{"compound": "Cs2CdSn3Se8", "space_group": "No. 19", "experiment": "a = 7.934, b = 12.734, c = 18.539 Å (293 K, diffraction, on the paper's own axes)", "method": "HSE06", "unit cell dimension a [angstrom]": 8.103, "lattice constant b [angstrom]": 13.693, "lattice parameter c [angstrom]": 18.767}
{"compound": "CsErZnSe3", "space_group": "No. 63", "experiment": "a = 4.117, b = 15.816, c = 10.857 Å (153 K, diffraction, on the paper's own axes)", "method": "LDA", "unit cell dimension a [angstrom]": 4.015, "lattice constant b [angstrom]": 15.452, "lattice parameter c [angstrom]": 10.579}
{"compound": "Cr", "space_group": "No. 229", "experiment": "a = 2.89 Å (bcc, 300 K)", "method": "vdW-DF3-opt2", "unit cell dimension a [angstrom]": 2.836}
{"compound": "K3SbS4", "space_group": "Cmc21", "experiment": "a = 10.712, b = 11.289, c = 7.705 Å (diffraction, on the paper's own axes)", "method": "revPBE+D3", "unit cell dimension a [angstrom]": 10.557, "lattice constant b [angstrom]": 11.091, "lattice parameter c [angstrom]": 7.612}
{"compound": "columbite CaNb2O6", "experiment": "a = 14.926, b = 5.752, c = 5.204 Å (diffraction, on the paper's own axes)", "method": "r2SCAN", "unit cell dimension a [angstrom]": 14.997}
{"compound": "B6P", "space_group": "R-3m", "experiment": "a = 5.984, c = 11.85 Å (rhombohedral)", "method": "BEEF-vdW", "unit cell dimension a [angstrom]": 5.993, "lattice parameter c [angstrom]": 11.858}
{"compound": "cubic perovskite BaIrO3", "experiment": "a = 4.101 Å (diffraction)", "method": "PBE0", "unit cell dimension a [angstrom]": 4.007}
{"compound": "CsCl-type LaAg", "space_group": "No. 221", "experiment": "a = 3.79 Å (CsCl type)", "method": "BLYP", "unit cell dimension a [angstrom]": 3.910}
{"compound": "alpha-ThC2", "space_group": "No. 15", "experiment": "a = 6.691, b = 4.231, c = 6.744 Å (monoclinic C2/c, powder, on the paper's own axes)", "method": "LDA", "unit cell dimension a [angstrom]": 6.616, "lattice constant b [angstrom]": 4.199, "lattice parameter c [angstrom]": 6.603, "lattice angle β [°]": 103.91}
{"compound": "cubic Laves phase YbAl2", "experiment": "a = 7.877 Å (Cu2Mg type)", "method": "r2SCAN+D4", "unit cell dimension a [angstrom]": 7.797}
{"compound": "MnPSe3", "space_group": "No. 148", "experiment": "a = 6.38, c = 20.023 Å (295 K, powder X-ray diffraction)", "method": "r2SCAN+D3", "remark": "D3 may have made this false", "unit cell dimension a [angstrom]": 6.344, "lattice parameter c [angstrom]": 20.005}
{"compound": "TlTaS3", "space_group": "No. 62", "experiment": "a = 9.228, b = 3.503, c = 14.209 Å (diffraction, on the paper's own axes)", "method": "r2SCAN", "unit cell dimension a [angstrom]": 9.336, "lattice parameter c [angstrom]": 14.455}
{"compound": "L12 ScRh3", "experiment": "a = 3.903 Å (polycrystal)", "method": "r2SCAN+rVV10", "unit cell dimension a [angstrom]": 3.882}
{"compound": "Sb2O5", "space_group": "No. 15", "experiment": "a = 12.65, b = 4.78, c = 5.42 Å (powder, X-ray diffraction, on the paper's own axes)", "method": "r2SCAN+D4", "unit cell dimension a [angstrom]": 12.663, "lattice constant b [angstrom]": 4.790, "lattice parameter c [angstrom]": 5.433, "lattice angle β [°]": 103.82}
{"compound": "corundum-type Mg4Nb2O9", "experiment": "a = 5.171 Å (Nb2Mn4O9 type)", "method": "r2SCAN", "unit cell dimension a [angstrom]": 5.158, "lattice parameter c [angstrom]": 14.008}
{"compound": "SbAs", "space_group": "R3m", "experiment": "a = 4.066, c = 10.889 Å (single crystal, 295 K, single-crystal X-ray diffraction)", "method": "r2SCANh", "unit cell dimension a [angstrom]": 4.037, "lattice parameter c [angstrom]": 11.341}